Calculated properties

Q: What does GGA-PBEsol give for orthorhombic CSi5 (Imm2)?
A: The density ρ is 2.603 g/cm^3, the average distance from each atom to its closest neighbor is 2.058 Å, the unit-cell edge length a is 3.536 Å, the lattice constant b is 10.81 Å, the cell parameter along the c axis is 5.089 Å and the mean distance between the carbon site and the 4 closest atoms is 1.963 Å.

As measured, unstrained Cu3N (D0_9, Pm-3m) has a density of 5.84 g/cm³.
Task: estimate the GGA-PBEsol result for Cu3N (Pm-3m) (-3.6% uniaxial strain along [001]).
Answer: density ρ 6.409 g/cm^3, average distance from each atom to its closest neighbor 1.865 Å, shortest bond length from N to its first coordination sphere 1.825 Å, longest N–neighbour distance in the first coordination sphere 1.906 Å and average lateral strain 0.682 %

Task: estimate the r2SCAN+D3(BJ) result for trigonal Ga2TeSe (P3m1) (remark: doubtful).
Answer: density ρ 5.259 g/cm^3

In the lab, NiFe (tetrataenite, P4/mmm) shows a density of 8.275 g/cm³ (calculated from cell).
Q: What does GGA-PBEsol give for cubic Ni-Fe compound NiFe (Pm-3m)?
A: The density ρ is 8.596 g/cm^3, the average distance from each atom to its closest neighbor is 2.431 Å, the unit-cell edge length a is 2.807 Å and the mean distance between the iron site and the 8 closest atoms is 2.431 Å.

Measurements on CdSe (hexagonal, P63mc) find a density of 5.655 g/cm³ (single crystal, 298 K).
Task: estimate the r²SCAN result for hexagonal CdSe (cadmium selenide) (P63/mmc).
Answer: density ρ 6.806 g/cm^3, average distance from each atom to its closest neighbor 2.858 Å, unit-cell edge length a 4.022 Å, cell parameter along the c axis 6.667 Å and smallest separation between any cadmium atom and another atom 2.858 Å

Task: estimate the GGA-PBE result for tetragonal Sn5SSeTe3 (I4mm).
Answer: density ρ 5.868 g/cm^3, average distance from each atom to its closest neighbor 2.940 Å, unit-cell edge length a 4.430 Å, cell parameter along the c axis 31.36 Å and mean distance between the tin site and the 6 closest atoms 3.139 Å

Q: What does PBE+D3(BJ) give for 3R-MoSSe?
A: The density ρ is 6.264 g/cm^3, the average distance from each atom to its closest neighbor is 2.444 Å, the unit-cell edge length a is 3.216 Å, the cell parameter along the c axis is 18.38 Å and the mean distance between the molybdenum site and the 6 closest atoms is 2.464 Å.

Measurements on InP (F-43m) find a density of 4.79 g/cm³ (300 K). Measurements on InP (P63mc) find a = 4.142, c = 6.801 Å (nanostructure, X-ray diffraction).
Q: What does GGA-PBEsol give for wurtzite indium phosphide?
A: The density ρ is 4.770 g/cm^3, the average distance from each atom to its closest neighbor is 2.543 Å, the unit-cell edge length a is 4.149 Å, the cell parameter along the c axis is 6.810 Å and the mean distance between the phosphorus site and the 4 closest atoms is 2.545 Å.